DFT results

crystal; symmetry; system; theory; result; experimental value
monoclinic HgZnAs₂P₂(100) surface; P2₁/c, no. 14; -; r²SCAN; surface energy 0.29 J/m2; -
trigonal HfTiMo; P3m1, no. 156; -; r²SCAN; "shear modulus 41 GPa; Young's modulus 113 GPa"; -
rhombohedral GdBO₃; R3̄c, no. 167; -; r²SCAN; net moment 0.00 μB/atom; GdBO3 (C2/c): saturation moment per atom 1.32 μB (powder, 2 K, magnetisation saturated in 9 T)
tetragonal BaPt₄CdB₂; I4̄2m, no. 121; -; GGA-PBEsol; net moment 0.00 μB/atom; -
monoclinic Na₆HfSn₂S₉; C2/m, no. 12; -; r2SCAN+rVV10; energy of formation -1.28 eV/atom; -
monoclinic Pt₂SbP₃; P2₁, no. 4; -; r2SCAN+rVV10; "density 9.67 g/cm³; energy above competing phases 121 meV/atom; cohesive energy 4.87 eV/atom"; -
orthorhombic BaCuGe; Pnma, no. 62; -; r²SCAN; energy of formation -0.42 eV/atom; -
rhombohedral Co₂Be₃; R3̄m, no. 166; -; r²SCAN; "density 5.54 g/cm³; energy above competing phases 64 meV/atom; cohesive energy 4.31 eV/atom; states at Fermi level 0.58 per eV per atom"; -
Sc4Hf3ZrFe16; P-43m; -; r²SCAN; net moment 1.17 μB/atom; -
PdCu3Sb; P4/nmm; -; r²SCAN; energy of formation -0.10 eV/atom; -
orthorhombic Ti₃Ga₂Sn(100) surface; Immm, no. 71; slab: large; learned potential, on a structure that it relaxed and DFT didn't; "adsorption energy of H by a learned potential, on a structure that it relaxed and DFT didn't -0.27 eV; adsorption energy of N by a learned potential, on a structure that it relaxed and DFT didn't -1.16 eV; adsorption energy of H less that of N by a learned potential, on a structure that it relaxed and DFT didn't 0.89 eV"; -
triclinic PtWO₄; P1̄, no. 2; -; r2SCAN+U; energy of formation -1.51 eV/atom; -
KNaTl2Te4; P4/mcc; -; r2SCAN+rVV10; energy of formation -0.58 eV/atom; -
triclinic Cu₂Zn₂Ge₃I₁₂; P1̄, no. 2; -; r2SCAN+rVV10; energy of formation -0.38 eV/atom; -
rhombohedral NaBa₄Lu₃H₆O₆; R3̄, no. 148; -; DD-RSH-CAM with spin-orbit coupling; calculated excess of the least direct gap over the band gap by DD-RSH-CAM 0.07 eV; -
Sr2Bi2O7; Imma; -; G0W0 with spin-orbit coupling; calculated band gap 1.95 eV; -
monoclinic RbHfAsSe; P2₁/m, no. 11; -; r²SCAN; calculated least direct gap 0.72 eV; -
K4Bi3SbO12; R3; -; the study of doping limits (r2SCAN, against HSE06's band edges); n-type doping limit below the conduction-band bottom -0.28 eV; -
thortveitite-type In2Ge2O7; C2/m; compare: structure; BEEF-vdW; "formation energy in BEEF-vdW -1.602 eV per atom; spread of the formation energy over BEEF-vdW's ensemble 0.177 eV per atom; spread of the energy above the lower structure in its try's report 43 meV per atom; share of the ensemble in which it lies below the lower structure in its try's report 76 %"; -
monoclinic Ag₅Ga₆O₁₂; P2₁/m, no. 11; -; r²SCAN; energy of formation -1.42 eV/atom; -
orthorhombic Ca₂₃HfSn₄O₃₂; Amm2, no. 38; -; r2SCANh; net moment 0.00 μB/atom; -
monoclinic GeSi₅; C2, no. 5; -; r2SCAN+rVV10; net moment 0.00 μB/atom; -
Mo3Ru2Ir2Zn3; C2/m; -; r²SCAN; net moment 0.00 μB/atom; -
triclinic CaLa₇Bi₇TeO₃₂; P1, no. 1; -; r²SCAN; "density 7.37 g/cm³; energy above competing phases 38 meV/atom; cohesive energy 5.01 eV/atom"; -
monoclinic Ho₂Ge₂O₇(132) surface; C2/m, no. 12; -; r²SCAN; surface energy 1.20 J/m2; -
orthorhombic Hg₄SnSe₆; C222, no. 21; -; r2SCAN+rVV10; net moment 0.00 μB/atom; -
orthorhombic MgIrZn; Imma, no. 74; -; r²SCAN; volume 15.7 Å³/atom; -
monoclinic ZnInAsTe; Cc, no. 9; -; r2SCAN+rVV10; "shear modulus 26 GPa; Young's modulus 67 GPa"; -
rhombohedral Ba₂Bi₁₂Te₂₁(0001) surface; R3̄, no. 148; -; r2SCAN+rVV10; work function 5.71 eV; -
tetragonal BaCuSi₂O₆; I4/mmm, no. 139; -; HSE; "calculated least direct gap 4.33 eV; density 4.19 g/cm³; energy above competing phases 7 meV/atom"; -
orthorhombic SnGe₂; Imm2, no. 44; P as a dilute alloying solute; r²SCAN; "heat of solution of P 0.36 eV; heat of solution of P at saturation 0.47 eV; change of volume by one atom of P 2.0 Å³; excess of the heat at saturation over that from the element 0.11 eV"; -
Fe; Cm; -; r²SCAN; "density 7.53 g/cm³; energy above competing phases 103 meV/atom; cohesive energy 4.56 eV/atom; states at Fermi level 0.68 per eV per atom"; "Fe (Im-3m): cohesive energy 418 kJ/mol (atomisation enthalpy); Fe (α, Im-3m): density 7.87 g/cm³"